First-principles data

When ScBiO3 (C2) is measured, the volume is 13.73 Å³/atom (diffraction).
Task: estimate the DFT (PBEsol) result for ScBiO3 (P6_3/mmc).
Answer: cell volume per atom 15.0 Å3/atom

Q: What does SevenNet-l3i5 (machine-learned potential) give for Ca2ZrTeO6 (C2/m) (remark: without LO-TO splitting)?
A: The highest phonon wavenumber at q = 0 (without LO–TO splitting) is 660 1/cm.

Q: What does DFT (PBEsol) give for ordered Ba0.5Ca0.5Si2 (C222_1)?
A: The longest center-to-vertex distance in the Ba coordination polyhedron is 4.024 Å.

Q: What does PBE+U give for Gd2SeCl4 (C2/c)?
A: The largest atomic spin magnetic moment is 6.860 μB.